First-principles data

| Crystal | Space group | Functional | Theoretical energy gap [eV] | experimental value |
|---|---|---|---|---|
| Pt5InP | P4/mmm | HSE06 with spin-orbit coupling | 0.0 | - |
| ordered Hg₀.₂Cd₀.₈Te | I-4, No. 82 | G0W0 with spin-orbit coupling | 1.1 | Hg0.2Cd0.8Te (alloy, F-43m): band gap = 1.05 eV (300 K, optical transmission) |
| K₂Ag₂HfTe₄ | C222, No. 21 | HSE06 | 2.0 | - |
| Na2MgSiO4 | Pc | HSE06 | 5.6 | - |
| ordered Mg₀.₅Hg₀.₅Te | I-42d, No. 122 | HSE06 | 1.6 | - |
| LiCu₂PS₄ | I-42m, No. 121 | HSE06 | 2.9 | - |
| Ca₂MgWO₆ | P2₁/c, No. 14 | HSE06 | 4.9 | - |
| PbTi(BO₃)₂ | R-3, No. 148 | r2SCAN+rVV10 | 2.8 | - |
| chalcopyrite ZnSnP₂ | - | HSE06 | 1.7 | band gap = 1.6 eV (chalcopyrite) |
| BSe₂ | P2₁/c, No. 14 | HSE06+D3 | 2.6 | - |
| SrSc₂F₈ | I-42m, No. 121 | HSE06 | 9.2 | - |
| erythrite (Co₃(AsO₄)₂·8H₂O) | - | r2SCAN+U+rVV10 | 3.3 | - |
| chalcopyrite CdSnAs2 | I-42d | HSE06 | 0.2 | band gap = 0.26 eV (chalcopyrite, 298 K) |
| LiOH·H2O | C2/m | HSE06 | 6.6 | - |
| InSb₃Se₆ | P2₁/m, No. 11 | HSE06 | 0.6 | - |
| ZnIn2Te4 | I-4 | r2SCAN+rVV10 | 1.3 | band gap = 1.4 eV (roughly, a direct gap, at an unstated temperature, by optical absorption) |
| NH₄CaCl₃ | Pmc2₁, No. 26 | HSE06 | 6.4 | - |
| In₂AlP₃ | I-4m2, No. 119 | HSE06 | 2.1 | - |
| Bi₁₃O₂₀ | I23, No. 197 | HSE06 | 1.5 | - |
| NbPt₆Ga | Fm-3m, No. 225 | r2SCAN | 0.0 | - |
| BaPdS2 | Cmcm | HSE06 | 1.3 | - |
| GdGaSn₂ | Cmcm, No. 63 | r2SCAN | 0.0 | - |
| YNb₂O₅N | P2₁/c, No. 14 | HSE06 | 3.5 | - |
| AlTiNbO₆ | P4₂nm, No. 102 | HSE06 | 3.5 | - |